Simulation summary

| crystal | space group | case | method | remark | result | lab value |
|---|---|---|---|---|---|---|
| Ti4TaRu intermetallic | C2/m | (010) surface plane, t_film = 11.1 Å | optB88-vdW | - | work function 3.96 eV | - |
| Cu1 Ge1 P2 | I-42d | (110) surface plane, t_film = 5.6 Å | PBEsol | - | density of states within about 0.2 eV of the Fermi level 0.644 states/eV per atom | - |
| Ca3Mg7Zn4 intermetallic | C2/m | In substitutional on Mg (In_Mg) (3-fold site), 1 in every 21 substituted | PBEsol | - | density of states within about 0.4 eV of the Fermi level 0.549 states/eV per atom | - |
| La3Pd2Au3 intermetallic | Cmcm | - | PET-OMAD-S (machine-learned potential) | - | shear modulus (Hill average) 19.96 GPa; Young's modulus (Hill average) 55.49 GPa; Poisson's ratio (Hill average) 0.390; longitudinal speed of sound in a polycrystal 3.196 km/s; transverse speed of sound in a polycrystal 1.357 km/s; elastic Debye temperature 159.8 K | - |
| Se2 Te1 Ti3 | C2/m | - | r2SCAN+D3(BJ) | - | theoretical band gap 0.00 eV | - |
| cesium yttrium fluoride Cs3YF6 | P-1 | neutral F-site vacancy (V_F) (site 3 of 3), vs. pure elements, 30 atoms/cell | r2SCAN | - | formation energy 6.52 eV | - |
| CrNi5 intermetallic | P4/mmm | - | PBEsol+SOC | - | net magnetic moment 0.33 μB per atom | - |
| Hg3 S2 Se2 Te2 Zn3 | Cm | - | HSE06 | - | theoretical band gap 0.89 eV | - |
| bct indium | - | substitutional Nb (Nb_In), 1 in every 32 substituted | PBEsol | doubtful | substitution energy 1.13 eV | - |
| TiNbAl2 | P4/mmm | neutral Nb vacancy, 32-atom cell | LDA | - | density of states within about 0.4 eV of the Fermi level 0.663 states/eV per atom | - |
| magnesium manganese oxide Mg2MnO3 | C2/m | - | r2SCAN | - | lattice constant a 5.206 Å; lattice constant b 3.024 Å; lattice constant c 7.472 Å | - |
| Mo1 O6 Si2 | C2/c | (001) surface plane, t_film = 4.9 Å | PBEsol | - | electron affinity 4.40 eV | - |
| cadmium tin oxide CdSnO2 | Pmm2 | neutral Cd-site vacancy (V_Cd) (site 1 of 2), 24-site supercell | r2SCAN+D3(BJ) | - | mean outward shift of the defect site's first shell of neighbours 0.414 Å; largest shift of a host atom 0.946 Å | - |
| Ga8Al3 intermetallic | C2/m | (100) surface plane, t_film = 4.3 Å | r2SCAN+SOC | doubtful | density of states within about 0.2 eV of the Fermi level 0.445 states/eV per atom | - |
| Pt2Ni5 intermetallic | C2/m | (100) surface plane, t_film = 7.9 Å | HSE06 | doubtful: it includes the strain energy of another functional's geometry | surface energy 1.88 J/m² | - |
| IrGe | Pnma | - | PBEsol | - | volume 15.4 Å³ per atom | volume 15.37 Å³/atom (diffraction) |